Na4CrSO8 (Amm2) by PBEsol -> relative permittivity εr (electronic contribution, averaged over directions) 2.611, long-wavelength refractive index n∞ averaged over polarisation directions 1.616
PtSSe3Sn (#6), neutral Pt on the Se site (site 3 of 6), 24-atom cell, from the pure elements by rev-vdW-DF2 -> energy of formation 0.83 eV
O4PtRh (#65), (010) facet, 6.4 Å film by WC (remark: doubtful: it includes the strain energy of another functional's geometry) -> surface energy 1.10 J/m^2
ordered Mg0.5Zn0.5Se (#186) by GLLB-SC -> me* 0.16 m_0
CrCS (Pmn21) by MACE-MPA-0 (machine-learned potential) (remark: doubtful: it relaxed to a cell whose proportions differ from the given one's by over 8%) -> polycrystalline shear modulus in the Voigt-Reuss-Hill approximation 31.99 GPa, E_Hill 83.27 GPa, Poisson's ratio νH in the Hill approximation 0.301, polycrystalline P-wave velocity 5.048 km s⁻¹, polycrystalline transverse sound velocity 2.692 km s⁻¹, Debye temperature from elastic wave velocities 390.6 K
Ba2O9SrTi3 (#38), neutral Ti-site vacancy (site 1 of 3), 30-atom cell by PBEsol -> calculated largest eigenvalue gap in the neighborhood of the Fermi level 2.392 eV, calculated gap between the highest occupied and lowest unoccupied levels 0.000 eV
AuLi3S2 (#72), (010) facet, 16.9 Å film by PBE -> calculated smallest valence-to-conduction band gap at the same k-point 2.071 eV
ordered Zr0.5Ti0.5O2 (#13), (010) facet, 11.0 Å film by vdW-DF-cx -> calculated smallest valence-to-conduction band gap at the same k-point 2.751 eV [experimental value: bulk Zr0.5Ti0.5O2 (alloy, Pbcn): band gap = 3.65 eV (diffuse reflectance at room temperature)]
N2ScY (#123), (110) facet, 14.1 Å film by PBEsol -> vacuum work function 3.25 eV
Mn5Ni4Pt3 (#6) by r2SCAN (remark: not the ground state) -> DOS near EF (about ±0.4 eV) 0.661 states/eV per atom, near-EF spin polarization -28.57 %, largest single-site spin moment (m_max) 3.769 μ_B
Al2In2GaP5 (Pm), neutral Al-on-P antisite (site 6 of 10), 40-atom cell, from the pure elements by r2SCAN (remark: doubtful: it includes the strain energy of another functional's geometry) -> energy of formation 3.61 eV
Zn4GeSiO8 (I-4), neutral Si interstitial, 28-atom cell by PBEsol -> maximum atomic displacement in the host lattice 1.501 Å
Ge3NiPt2Ti3 (#119), (100) facet, 8.3 Å film by PBE -> vacuum work function 4.12 eV
Cd2Hg3SeTe4 (#44) by Stillinger-Weber (force field) -> bulk modulus B0 44 GPa
Sn2GeSiO8 (Cmm2), neutral O vacancy (site 1 of 4), 24-atom cell, from the pure elements by PBEsol -> energy of formation 4.05 eV
CaCoNiP2 (#119), (100) facet, 3.8 Å film by PET-OMat-S (machine-learned potential) -> surface energy 1.10 J/m^2
CNZr2 (#166), Ti substituting for Zr, 1 in 14 by PBEsol -> substitution energy E_sub 0.52 eV
HfZrTi2O8 (Cmm2), neutral Ti vacancy (site 1 of 2), 24-atom cell, from the pure elements by r2SCAN (remark: doubtful: it includes the strain energy of another functional's geometry) -> energy of formation 16.15 eV
W2MoSi6 (C222), (001) surface, 19.9 Å film by LDA (remark: doubtful: it includes the strain energy of another functional's geometry) -> surface energy 2.29 J/m^2
CN2Ti2Zr (#107), S substituting for N (next to 2 Ti and 4 Zr), 1 in 10 by r2SCAN -> DOS near EF (about ±0.4 eV) 0.321 states/eV per atom
GaAlP2 (Pmn21), (100) surface, 7.7 Å film by PBEsol -> mean nearest-neighbor separation 2.321 Å, film thickness measured between the outermost atomic centers 6.184 Å, minimum nearest-neighbour distance 2.294 Å
M-type LuTaO4 (C2/c) by PBE -> volume per atom 12.0 Å³/atom [experimental value: LuTaO4 (P2/c): volume = 11.92 Å³/atom (diffraction)]
BiO3Ru (#161) by r2SCAN (remark: doubtful) -> DOS near EF (about ±0.4 eV) 0.587 states/eV per atom
Y2Sc4InGaN8 (Pm) by PBE (remark: doubtful) -> me* 0.35 m_0